{"formula": "Ti3Mg2", "sg": "R-3m", "case": "-2.4% biaxial strain in the (0001) plane, other dimensions held", "xc": "LDA+SOC", "magnetic moment [μB per atom]": 0.32}
{"formula": "KNaI2Cl4", "sg": "P-1", "xc": "r2SCAN meta-GGA", "highest zone-centre vibration of the computed cell [cm⁻¹]": 263.2, "energy of mixing from KICl2 and NaICl2 in the C2/c structure [meV/atom]": 2.700}
{"formula": "Pd2Cu3", "sg": "C2/m", "xc": "r2SCAN meta-GGA", "electron-phonon coupling constant λ": 0.090, "electrons' mean free path at 300 K [nm]": 42.42}
{"formula": "h-BN", "sg": "P6_3/mmc", "xc": "GFN1-xTB (tight binding)", "volume [Å³ per atom]": 9.3, "measured": "volume 9.04 Å³/atom (diffraction)"}
{"formula": "HfZrO4", "sg": "P-4m2", "case": "(1,1) superlattice", "xc": "DFT (PBEsol)", "calculated band gap [eV]": 4.22}
{"formula": "ZrTiAl6", "sg": "P4/mmm", "xc": "MACE-MPA-0 (machine-learned potential)", "bulk modulus [GPa]": 111}
{"formula": "Sn2Pt2S6TeSe", "sg": "Cm", "xc": "r²SCAN+rVV10", "volume [Å³ per atom]": 22.6}
{"formula": "CdZn7Te8", "sg": "P3m1", "xc": "r²SCAN0", "calculated band gap [eV]": 2.90}
{"formula": "Pd5SiP", "sg": "P4/mmm", "xc": "PET-OMat-S (machine-learned potential)", "shear modulus (Hill average) [GPa]": 53.71, "Young's modulus (Hill average) [GPa]": 145.7, "elastic constant C11 [GPa]": 218.4, "elastic constant C12 [GPa]": 163.2, "elastic constant C13 [GPa]": 129.2, "elastic constant C33 [GPa]": 245.4}
{"formula": "TiGaSi", "sg": "Cmcm", "case": "external pressure of 3 GPa", "xc": "r2SCAN meta-GGA", "density of states within about 0.2 eV of the Fermi level [states/eV per atom]": 0.475}
{"formula": "CuAl2-type In2Cu", "case": "+4.5% [001]/[100] shear strain", "xc": "r2SCAN meta-GGA", "mean distance to the nearest neighbour [Å]": 2.744, "shortest distance from Cu to its first shell of neighbours [Å]": 2.685, "longest distance from Cu to its first shell of neighbours [Å]": 2.854}
{"formula": "Mg2PbS3", "sg": "P-3m1", "xc": "HISS", "calculated smallest direct gap [eV]": 2.971}